Calculated properties

Task: estimate the PBE result for WZrSi$_{2}$ (Pmmm, no. 47) (P = 9 GPa).
Answer: density of states within about 0.2 eV of the Fermi level 0.543 states/eV per atom and mean Fermi velocity 5.535 10⁵ m/s

Task: estimate the PBE result for ordered ZnS$_{0.5}$Se$_{0.5}$ (R3m, no. 160).
Answer: volume 22 Å³/atom

Q: What does MACE-MPA-0 (machine-learned potential) give for ordered Sn$_{0.2}$Ge$_{0.4}$Si$_{0.4}$ (Cm, no. 8)?
A: The elastic Debye temperature is 308.3 K.

Q: What does WC give for an ultrathin sheet of SnBiSbS$_{4}$ (remark: doubtful)?
A: The electron affinity is 5.3 eV.

Q: What does HSE03 give for In4TeSeS2 (#156)?
A: The calculated smallest direct gap is 0.737 eV.

Task: estimate the PET-MAD-S 1.6 (machine-learned potential) result for cubic cadmium monosulfide (F$\bar{4}$3m, no. 216).
Answer: energy relative to the P63mc structure 2.74 meV/atom

Q: What does GW (G₀W₀@PBE) give for ZnMg$_{2}$O$_{3}$ (P$\bar{3}$m1, no. 164) ([0001] axis strained uniaxially by -1.6%)?
A: The calculated band gap is 5.3 eV.

Task: estimate the PET-MAD-S 1.6 (machine-learned potential) result for cubic germanium(II) telluride (Fm$\bar{3}$m, no. 225).
Answer: longitudinal speed of sound in a polycrystal 3.986 km/s, transverse speed of sound in a polycrystal 2.450 km/s and elastic Debye temperature 269.5 K
In the lab, GeTe (R3m) shows a transverse speed of sound of 1.8 km/s (polycrystal, resonant ultrasound spectroscopy) and a Debye temperature of 166 K (calorimetric, from liquid-helium-range heat capacity). In the lab, GeTe (rhombohedral, R3m) shows a longitudinal speed of sound of 3.384 km/s (ceramic, 300 K, ultrasonic flaw detector).

Q: What does PBEsol give for hafnium(IV) silicate (HfSiO$_{4}$) (F$\bar{4}$3m, no. 216)?
A: The calculated band gap is 5.1 eV.
Experimentally, HfSiO4 (amorphous) has a band gap of 6.0 eV.

Q: What does SevenNet-l3i5 (machine-learned potential) give for AlCu$_{6}$Ir (R$\bar{3}$m, no. 166)?
A: The formation energy is 0.0 eV/atom.

Task: estimate the PBEsol result for BiLiH$_{6}$ (R$\bar{3}$, no. 148).
Answer: elastic constant C44 17.10 GPa, Poisson's ratio (Hill average) 0.238, longitudinal speed of sound in a polycrystal 2.772 km/s, transverse speed of sound in a polycrystal 1.626 km/s and elastic Debye temperature 250.9 K

Task: estimate the TASK result for Zr$_{2}$TiHfS$_{8}$ (I$\bar{4}$2m, no. 121) (remark: doubtful).
Answer: mean electron effective mass 0.58 m_e

Task: estimate the PBEsol+D3 result for ordered In$_{0.5}$Ga$_{0.5}$S (P$\bar{6}$m2, no. 187) (P = 0.5 GPa).
Answer: calculated band gap 1.0 eV

Task: estimate the MACE-MPA-0 (machine-learned potential) result for BST 50/50 (BaSrTi$_{2}$O$_{6}$) (Fm$\bar{3}$m, no. 225).
Answer: bulk modulus 174 GPa

Q: What does SevenNet-0 (machine-learned potential) give for Cd$_{4}$GeSiO$_{8}$ (I$\bar{4}$, no. 82)?
A: The bulk modulus is 75 GPa.

Q: What does rSCAN give for Pd$_{3}$Nb$_{4}$P$_{8}$ (P$\bar{4}$m2, no. 115) (P = 12 GPa)?
A: The calculated band gap is 0.0 eV.